DFT results

- ordered HgS<sub>0.25</sub>Se<sub>0.5</sub>Te<sub>0.25</sub> [P-4m2], at the lattice parameters of Cd<sub>4</sub>SSe<sub>2</sub>Te: HSE06 (remark: doubtful: the k-mesh, or the interpolation on it, may be too coarse) calculated minimum direct energy gap 0.159 eV
- Sr<sub>3</sub>As<sub>2</sub> (strontium arsenide) [P-3m1]: optB86b-vdW (remark: doubtful: it includes the strain energy of another functional's geometry) heat of formation -1.15 eV per atom; vs measured: Sr3As2 (phase not stated): formation enthalpy -147.3 kcal/mol, or -1.278 eV/atom (298 K)
- ZnAs<sub>2</sub>Te [R3m], (0001) biaxial strain, ε<sub>∥</sub> = +1%, ε<sub>⊥</sub> = 0: LDA calculated minimum direct energy gap 0.839 eV
- MnPtNi<sub>4</sub> [Cmmm]: mBEEF total magnetic moment per atom 1.17 μB/atom
- C<sub>2</sub>H<sub>4</sub>N<sub>2</sub>Te<sub>2</sub> [P2<sub>1</sub>/c]: MS1 (remark: doubtful: it includes the strain energy of another functional's geometry) heat of formation 0.27 eV per atom
- Sc<sub>2</sub>VAsO<sub>8</sub> [Amm2], biaxially strained by +2.25% in the (001) plane: PBEsol energy at which optical absorption first reaches 10 per micrometre 3.686 eV, reflectance R at λ = 589 nm 14.94 %, optical constant n at 589 nm 2.260, extinction coefficient at 589 nm 0.000, optical constant n at 193 nm 2.066, extinction coefficient at 193 nm 1.252
- Cs<sub>2</sub>AgCuBr<sub>6</sub> [I4/mmm], biaxially strained by +1% in the (001) plane: r2SCAN E<sub>strain</sub> 0.844 meV/atom, average of the two in-plane principal stresses (tension taken as positive) 0.446 GPa
- PbSnHgSe<sub>3</sub> [P2<sub>1</sub>/m]: HSE06 heat of formation -0.36 eV per atom
- Mn<sub>3</sub>Se<sub>4</sub> [Fd-3m]: PBEsol (remark: not the ground state; without LO-TO splitting) highest phonon wavenumber at q = 0 (without LO–TO splitting) 285 cm^-1
- ordered Sn<sub>0.25</sub>Ge<sub>0.75</sub> [P-4m2]: r2SCAN lattice parameter along the a axis 4.170 Å, unit-cell edge length c 5.927 Å, calculated density 5.424 g/cm3, mean distance to the closest neighbouring atom 2.529 Å
- NiAuAg<sub>3</sub>In [P-6m2]: r2SCAN calculated density 11.30 g/cm3, mean distance to the closest neighbouring atom 2.685 Å, lattice parameter along the a axis 4.600 Å, unit-cell edge length c 5.569 Å, mean first-shell distance at the Ag site 2.941 Å
- AgZnCdTlS<sub>4</sub> [Aem2]: PBEsol (remark: doubtful: the gap is so narrow that the bands may be inverted) conduction-band effective mass 0.05 m_e
- Ca<sub>2</sub>Co<sub>3</sub>As<sub>4</sub> [P4mm]: LAK DOS within ~0.2 eV of E<sub>F</sub> 0.514 states/eV per atom, spin polarization around the Fermi energy -17.44 %, largest local magnetic moment (spin contribution) 1.310 μB
- ZrTiSe2Te2 [P3m1], at 3 GPa: rev-vdW-DF2 DOS within ~0.2 eV of E<sub>F</sub> 0.386 states/eV per atom
- Li<sub>4</sub>Si<sub>2</sub>S<sub>5</sub>O [Cm]: PBEsol heat of formation -1.21 eV per atom
- TaSnSe<sub>2</sub> [P6<sub>3</sub>/mmc]: HSE06 calculated E<sub>g</sub> 0.00 eV
- TiNb<sub>2</sub>NiSi<sub>4</sub> [Pm]: PBEsol calculated density 5.844 g/cm3, mean distance to the closest neighbouring atom 2.405 Å, lattice parameter along the a axis 4.917 Å, lattice parameter b 3.706 Å, unit-cell edge length c 6.406 Å, lattice parameter β (conventional cell) 99.91 °
- ZrTaW [Imma]: LDA calculated E<sub>g</sub> 0.00 eV
- Pd<sub>3</sub>Ni<sub>3</sub>GeSi<sub>5</sub> [P4mm], -1.2% [110] uniaxial strain: r2SCAN DOS within ~0.4 eV of E<sub>F</sub> 0.280 states/eV per atom, E<sub>strain</sub> 1.476 meV/atom, uniaxial stress (tension positive) -2.974 GPa
- Cs<sub>2</sub>BaPb<sub>2</sub>Te<sub>4</sub> [C2/m]: PBEsol calculated E<sub>g</sub> 0.83 eV
- SnSe (tin selenide) [I4/m], biaxially strained by +0.8% in the (001) plane: HSE06 volume per atom 35.0 Å^3/atom; vs measured: unstrained SnSe (Fm-3m): volume 27.27 Å³/atom (diffraction)
- SnTaSTe3 [P3m1]: MS-PBEl (remark: doubtful: it includes the strain energy of another functional's geometry) heat of formation -0.21 eV per atom
- CdI2-type tin diselenide: r2SCAN+D3(BJ) heat of formation -0.44 eV per atom; vs measured: formation enthalpy -124.7 kJ/mol (298 K)
- ScAgAlSn [Pmmm]: HSE12s lowest ω<sub>opt</sub>(Γ) (< 0 if imaginary) 66.53 cm^-1